Calculated properties

compound  symmetry  system  functional  result  lab value
CaB2H8  P42/m  Ge substituting for B, 1 in 8  DFT-HSE06  computed widest gap near the Fermi level 3.807 eV; computed gap between filled and empty levels 1.533 eV; net spin moment of the cell 1 μB; largest spin moment on one atom 0.128 μB  -
monoclinic GaNbO4  C2/m  substitutional zinc on the gallium site (Zn_Ga), 25% Zn  DFT-HSE06  computed widest gap near the Fermi level 3.472 eV; computed gap between filled and empty levels 1.574 eV; net spin moment of the cell 1 μB; largest spin moment on one atom 0.738 μB  -
Cd3ZnSe2Te2  Amm2  neutral Te-on-Zn antisite, 32-atom cell  DFT-HSE06  computed widest gap near the Fermi level 0.761 eV; computed gap between filled and empty levels 0.761 eV; net spin moment of the cell 2 μB; largest spin moment on one atom 0.679 μB  -
tetragonal perovskite BaTiO3  -  -  LC-ωPBE  computed widest gap near the Fermi level 8.616 eV; computed gap between filled and empty levels 8.616 eV  band gap 3.2 eV (tetragonal, approximate)
trigonal InGaAl4P6  P3m1  neutral antisite aluminum on the indium sublattice (Al_In), 48-atom cell  RS-DDH  computed widest gap near the Fermi level 2.050 eV; computed gap between filled and empty levels 2.050 eV  -
trigonal Na3CrCl6  P-31c  -  DFT-HSE06  computed widest gap near the Fermi level 4.421 eV; computed gap between filled and empty levels 4.421 eV; largest spin moment on one atom 2.889 μB  -
chalcopyrite ZnSiAs2  I-42d  B substituting for Zn, 1 in 8  DFT-HSE06  computed widest gap near the Fermi level 0.872 eV; computed gap between filled and empty levels 0.000 eV  undoped ZnSiAs2 (I-42d): band gap 1.7 eV
Cd5STe4  Cm  neutral Te-on-Cd antisite (site 3 of 5), 30-atom cell  DFT-HSE06  computed widest gap near the Fermi level 1.288 eV; computed gap between filled and empty levels 1.288 eV  -
monoclinic ordered Sn0.25Ge0.75Se0.25Te0.75  Pm  substitutional copper on the tin site (Cu_Sn), 1 in 4  DFT-r2SCAN  computed widest gap near the Fermi level 0.490 eV; computed gap between filled and empty levels 0.000 eV  -
monoclinic CdZn5S4Se2  Pm  neutral antisite sulfur on the selenium sublattice (S_Se) (site 1 of 2), 24-atom cell  DFT-PBEsol  computed widest gap near the Fermi level 1.463 eV; computed gap between filled and empty levels 1.463 eV  -
KAsSeO6  P312  neutral O vacancy, 27-atom cell  DFT-HSE06  computed widest gap near the Fermi level 3.858 eV; computed gap between filled and empty levels 3.858 eV  -
Na2In2GeSe6  Cc  -  DFT-HSE06  computed widest gap near the Fermi level 2.349 eV; computed gap between filled and empty levels 2.349 eV  band gap 2.47 eV (monoclinic)